As measured, LaCoO3 (phase not stated) has a saturation moment per atom of 0.14 μB (epitaxial film under tensile strain). When lanthanum cobalt oxide (LaCoO3) (space group Imma) (fixed LaAlO3 cell) is calculated with hybrid DFT (HSE06), the magnetic moment per atom is 0.00 μB/atom. When RbZn2BO3Cl2 (space group R32) is calculated with SevenNet-0 (machine-learned potential), the average volume per atom is 22.5 Å³ per atom. We ran hybrid DFT (HSE06) on indium selenide (In3Se) (space group R-3m) and found that its computed electronic band gap is 0.00 eV. We ran DFT-PBEsol on SbOBr (space group P4/nmm) and found that its average volume per atom is 20.1 Å³ per atom. When the Zr-Pd-Ag-In compound Zr2PdAg3In2 (space group P-4m2) is calculated with LAK (remark: doubtful: it includes the strain energy of another functional's geometry), the ΔE_f is -0.17 eV/atom. When ordered Si0.5Ge0.5 (space group P21) (-2% [100] uniaxial strain) is calculated with GFN1-xTB (tight binding), the average volume per atom is 21.1 Å³ per atom. We ran hybrid DFT (HSE06) on silver copper fluoride (AgCuF6) (space group R-3) (under biaxial strain of +2.4% in the (11-20) plane) and found that its cell parameter along the c axis is 13.89 Å, its ρ is 4.414 g/cm³, its nearest-neighbor distance averaged over all atoms is 1.904 Å, its shortest bond length from F to its first coordination sphere is 1.879 Å, its longest F bond length in the first coordination shell is 2.066 Å and its (11-20) out-of-plane strain is -0.741 %. When ordered Ga0.5Al0.5N (space group P4/mmm) is calculated with PET-MAD-S 1.6+D3(BJ) (machine-learned potential), the average volume per atom is 8.7 Å³ per atom. We ran r²SCAN+rVV10 on vanadium selenide (V2Se) (space group P4/nmm) and found that its ΔE_f is -0.53 eV/atom. We ran TASK on ordered Ge0.5Si0.5O2 (space group I41md) (+2% [110] uniaxial strain) and found that its computed electronic band gap is 4.98 eV. We ran DFT-PBEsol on strontium lead selenide (SrPb2Se3) (space group P-3m1) and found that its bulk modulus B_0 is 51 GPa. We ran DFT-PBEsol on the Ti-Ni-Al compound TiNi4Al5 (space group P4/mmm) and found that its electrical resistivity at 300 K is 13.0 μΩ·cm. When CuAlSe2 (I-42d) is measured, the band gap is 2.5 eV (optical absorption and thermoreflectance). We ran sX-LDA on CuAu-ordered CuAlSe2 and found that its computed minimum direct band gap is 1.884 eV. We ran HISS+SOC on barium niobium oxide (BaNb2O6) (space group C2/m) (-2.4% [001] uniaxial strain) (remark: without LO-TO splitting) and found that its highest Γ-point phonon frequency is 908 cm^-1. When Br2ICl (space group C2/m) (+3% (001) biaxial strain, out-of-plane dimension fixed) is calculated with r²SCAN+D3(BJ) (remark: doubtful: it relaxed to a cell whose proportions differ from the given one's by over 8%; without LO-TO splitting), the highest Γ-point phonon frequency is 260 cm^-1. When SnVAsO6 (space group P312) is calculated with hybrid DFT (HSE06) (remark: not the ground state; doubtful), the computed electronic band gap is 1.12 eV. We ran hybrid DFT (HSE06) on Ga2BP3 (space group I-4m2) and found that its computed electronic band gap is 1.45 eV. We ran DFT-PBEsol on mercury zinc telluride (Hg2ZnTe3) (space group Imm2) and found that its arithmetic mean of the Voigt and Reuss shear moduli is 16.73 GPa, its VRH Young's modulus is 44.58 GPa, its Poisson's ratio (Hill) is 0.333, its v_L (polycrystal) is 3.019 km s⁻¹, its transverse elastic wave velocity in the polycrystal is 1.512 km s⁻¹ and its Debye characteristic temperature from elastic data is 158.8 K. We ran LAK on barium aluminum molybdenum oxide (Ba3Al2MoO9) (space group P-3m1) (external pressure of 2 GPa) and found that its computed electronic band gap is 2.28 eV. We ran DFT-PBEsol on Zr6AlC (space group R-3) (remark: doubtful) and found that its electrical resistivity at 300 K is 125.1 μΩ·cm. We ran DFT-PBEsol on ZnCu2GeTeSe3 (space group Cm) and found that its bulk modulus B_0 is 65 GPa. When cesium potassium bromide (CsK2Br3) (space group Immm) (external pressure of 6 GPa) is calculated with DFT (r2SCAN) (remark: without LO-TO splitting), the highest Γ-point phonon frequency is 187 cm^-1. We ran hybrid DFT (HSE06) on the Ta-W-Mo compound TaW2Mo3 (space group P4/mmm) and found that its C33 is 513.8 GPa, its C44 is 118.3 GPa, its Poisson's ratio (Hill) is 0.293, its v_L (polycrystal) is 5.717 km s⁻¹, its transverse elastic wave velocity in the polycrystal is 3.095 km s⁻¹ and its Debye characteristic temperature from elastic data is 408.9 K. We ran DFT (r2SCAN) on gold cadmium iodide (Au2CdI4) (space group P-42m) (remark: without LO-TO splitting) and found that its highest Γ-point phonon frequency is 142 cm^-1. We ran DFT (r2SCAN) on In4Al4P3As5 (space group Cm) and found that its average volume per atom is 24.5 Å³ per atom. When orthorhombic GdScO3 (-3% [001] uniaxial strain, lateral dimensions fixed) is calculated with DFT (r2SCAN), the magnetic moment per atom is 1.40 μB/atom. We ran PET-OMAD-S (machine-learned potential) on the Pt-Pd-Cu compound Pt3Pd2Cu (space group P-3m1) and found that its bulk modulus B_0 is 227 GPa. We ran DSH on gallium tantalum oxide (GaTaO4) (space group C2/m) and found that its computed minimum direct band gap is 7.577 eV. We ran MACE-MPA-0 (machine-learned potential) on indium aluminum antimonide (In5AlSb6) (space group R3) and found that its ΔE_f is -0.13 eV/atom. We ran DFT (r2SCAN) on K2MoCl4Br2 (space group I4/mmm) and found that its magnetic moment per atom is 0.22 μB/atom. When Mg4SeTe3 (space group R3m) is calculated with DD-r²SCANH+SOC, the computed electronic band gap is 3.32 eV. We ran DFT-PBEsol on niobium cobalt nickel silicide (Nb2Co3NiSi4) (space group C222) and found that its computed electronic band gap is 0.00 eV.